* TiPd5Si4 [P4/mmm]: HSEsol average DOS within approximately ±0.2 eV of the Fermi level 0.353 states/eV per atom, electron spin polarization in an energy window around E_F -0.49 %, highest spin moment of any atom 0.982 μB
* TaNi2Si2 [I4/mmm]: r²SCAN average DOS within approximately ±0.2 eV of the Fermi level 0.459 states/eV per atom, polarization-averaged intraband plasma energy 4.056 eV, basal-plane Drude plasma energy ħω_p 3.771 eV, c-axis Drude plasma frequency 4.572 eV, directionally averaged resistivity–mean free path product 13.64 10⁻¹⁶ Ω m², bulk resistivity × MFP, basal plane 14.71 10⁻¹⁶ Ω m²
* LuTi2Ga4 [I4/mmm], +3.6% uniaxial strain along [001], other dimensions held: LDA average DOS within approximately ±0.2 eV of the Fermi level 0.884 states/eV per atom
* Ba2InPO6 [Fm-3m]: HSE06 calculated band-gap energy 2.30 eV
* ScAlN2 [C2/m], +2% uniaxial strain along [100]: HSE06 calculated direct gap E_g,dir 2.721 eV
* Cs2NbF4 [I4/mmm]: LDA average DOS within approximately ±0.2 eV of the Fermi level 0.685 states/eV per atom
* ordered AlP0.4Sb0.6 [R3m]: PET-MAD-S 1.6 (machine-learned potential) minimum optical phonon frequency ω_min at the Γ point (imaginary modes negative) 41.17 1/cm, lattice thermal conductivity at 300 K, averaged over x, y and z 24.32 W m-1 K-1, in-plane (⊥ c) lattice thermal conductivity at 300 K 27.88 W m-1 K-1, c-axis phonon thermal conductivity κ_ph at T = 300 K 17.21 W m-1 K-1, directionally averaged lattice thermal conductivity at 300 K without isotope scattering 24.64 W m-1 K-1
* TiNbAl [P6_3/mmc], +3.6% [11-20]/[1-100] shear strain: r2SCAN+SOC average DOS within approximately ±0.2 eV of the Fermi level 0.430 states/eV per atom, total energy per atom referenced to zero strain 5.763 meV per atom, shearing stress 3.075 GPa
* rhombohedral GeTe: PET-MAD-S 1.6 (machine-learned potential) lattice thermal conductivity at 300 K, averaged over x, y and z 4.376 W m-1 K-1, in-plane (⊥ c) lattice thermal conductivity at 300 K 5.207 W m-1 K-1, c-axis phonon thermal conductivity κ_ph at T = 300 K 2.714 W m-1 K-1, directionally averaged lattice thermal conductivity at 300 K without isotope scattering 4.533 W m-1 K-1 [measured: thermal conductivity = 3 W/(m K) (1e+21 carriers per cm³, 300 K, lattice part, pristine, p-type), thermal conductivity = 5.9 W/(m K), thermal conductivity = 4.4 W/(m K)]
* ordered BaYAgS2Te0.5Se0.5 [Amm2]: HSEsol calculated band-gap energy 1.81 eV
* Mg2ZnO3 [I4/mmm], uniaxial [110] strain of -1.2%: PBEsol calculated direct gap E_g,dir 3.327 eV
* TaB [Cmcm]: PBEsol average volume per atom 11.1 Å³/atom [measured: volume = 11.21 Å³/atom (diffraction)]
* YHfGe [P4/nmm]: PET-OMAD-S (machine-learned potential) formation energy -0.75 eV/atom
* Zr2InMg [P4/mmm]: PBEsol elastic stiffness coefficient c13 65.44 GPa, elastic stiffness coefficient c33 104.2 GPa, elastic stiffness coefficient c44 70.49 GPa, polarization-averaged intraband plasma energy 4.035 eV, basal-plane Drude plasma energy ħω_p 4.609 eV, c-axis Drude plasma frequency 2.523 eV
* Ga2AlAsSb2 [P3m1]: PET-MAD-S 1.6 (machine-learned potential) incompressibility 54 GPa
* CoIn2Cu [P4/mmm]: HSE12s (remark: not the ground state; doubtful: it relaxed to a cell whose proportions differ from the given one's by over 8%) average DOS within approximately ±0.2 eV of the Fermi level 0.247 states/eV per atom, electron spin polarization in an energy window around E_F 1.07 %, highest spin moment of any atom 2.056 μB
* LaAgInGa2 [Imm2]: BLYP average DOS within approximately ±0.2 eV of the Fermi level 0.427 states/eV per atom
* Pb2SnBr6 [R-3m]: rVV10 elastic stiffness coefficient c13 14.19 GPa, elastic stiffness coefficient c33 21.78 GPa, elastic stiffness coefficient c44 8.80 GPa, ν_H 0.321
* CsCuCdTe2 [Cmme]: PBEsol minimum optical phonon frequency ω_min at the Γ point (imaginary modes negative) -57.29 1/cm, mean high-frequency relative permittivity 6.564, orientationally averaged refractive index in the long-wavelength limit 2.562
* LuScBiTe [P1]: HSE06 calculated band-gap energy 0.00 eV
* Sr3PbO4 [Amm2]: rVV10 directional harmonic mean hole mass ⟨1/m_h*⟩⁻¹ 0.217 m₀, maximum zone-centre phonon frequency ω_max of the modelled cell 281.2 1/cm
* Mg4IrCuIn2 [P-6m2]: PBEsol (remark: without LO-TO splitting) ω_max(Γ) 291 1/cm
* Ca2CuSi [Fm-3m], on the lattice of Ca2AgSi: vdW-DF-cx calculated band-gap energy 0.00 eV
* YGe2NbO8 [I-4m2]: r²SCAN (remark: without LO-TO splitting) ω_max(Γ) 905 1/cm